Simulation summary

| formula | symmetry | case | functional | result | measured |
|---|---|---|---|---|---|
| ZrGa2-type TiAl2 | - | - | EAM (force field) | volume 17 Å3/atom | volume = 16.09 Å³/atom (diffraction) |
| Cd4SSeTe2 | Cm, monoclinic | (010) surface plane, 8.8 Å thick film | DFT-PBE | electron affinity (EA) 4.0 eV | - |
| Ni2GeSi | P21, monoclinic | (100) surface plane, 13.7 Å thick film | DFT-r2SCAN | work function φ 4.7 eV | - |
| 2H beta-gallium selenide | - | sheet, number of layers: 1 | r2SCAN+D3(BJ) | direction-averaged hole mass mh (harmonic mean) 3.041 mₑ | - |